First-principles data

Experiment gives CsInTe2 (C2/c) a volume of 42.56 Å³/atom (293 K, diffraction). Calculations on CsInTe$_{2}$ (I$\bar{4}$m2, tetragonal) with vdW-DF3-opt1 yield a cell volume per atom of 39 Å^3/atom.
With DFT (r2SCAN), we obtain for InScB$_{2}$As$_{4}$ (I$\bar{4}$2m, tetragonal) a cell volume per atom of 19 Å^3/atom.
With DFT (r2SCAN), we obtain for InGa$_{3}$SbAs$_{3}$ (Amm2, orthorhombic) (under 0.5 GPa) a lattice parameter along the a axis of 4.152 Å, a lattice constant b of 8.320 Å, a lattice parameter c of 11.78 Å, a calculated density of 5.474 g cm⁻³, an average nearest-neighbor distance ⟨d$_{NN}$⟩ of 2.489 Å and a shortest Ga–X distance (X in the first shell) of 2.444 Å.
Calculations on SrMg$_{5}$Sb$_{4}$ (P$\bar{3}$m1, trigonal) with DFT (r2SCAN) yield a hole effective mass (harmonic mean over directions) of 0.241 m0, a Hill-averaged shear modulus G$_{H}$ of 20.69 GPa, a Hill-averaged Young's modulus of 53.66 GPa, an elastic stiffness c11 of 78.40 GPa and an elastic stiffness c12 of 36.50 GPa.
With mBEEF, we obtain for Co$_{2}$RuSi$_{2}$ (I4/mmm, tetragonal) (biaxially strained by +2% in the (001) plane) a total magnetic moment per atom of 0.4 μB per atom.
Calculations on dipotassium peroxide (P$\bar{6}$2m, hexagonal) with DFT (r2SCAN) yield a lowest zone-centre optic mode frequency (negative when imaginary) of 108.9 cm⁻¹.
Calculations on Cd$_{5}$MgS$_{6}$ (C2/m, monoclinic) with DFT-PBEsol yield a cell volume per atom of 19 Å^3/atom.
Calculations on Nb$_{4}$Rh$_{4}$Sn$_{3}$Sb (P$\bar{4}$3m, cubic) with SOGGA yield a density of electronic states g(E) within roughly 0.4 eV on either side of the Fermi level of 0.834 states/eV per atom.
With SevenNet-l3i5 (machine-learned potential), we obtain for BaCrNiAs$_{2}$ (I$\bar{4}$m2, tetragonal) (under 12 GPa) (remark: doubtful: it relaxed to a cell whose proportions differ from the given one's by over 8%; without LO-TO splitting) a highest optical phonon frequency at Γ of 262 cm⁻¹.
Calculations on SnSe3 (P4/mmm) with DFT (r2SCAN) (remark: doubtful) yield a lowest zone-centre optic mode frequency (negative when imaginary) of 50.72 cm⁻¹.
With hybrid DFT (HSE06), we obtain for NbNiCuAl (P-6m2) a cell volume per atom of 14 Å^3/atom.
Calculations on LT-TiPtGe (-1% uniaxial deformation along [001]) with DFT-PBEsol yield a lowest zone-centre optic mode frequency (negative when imaginary) of 199.5 cm⁻¹.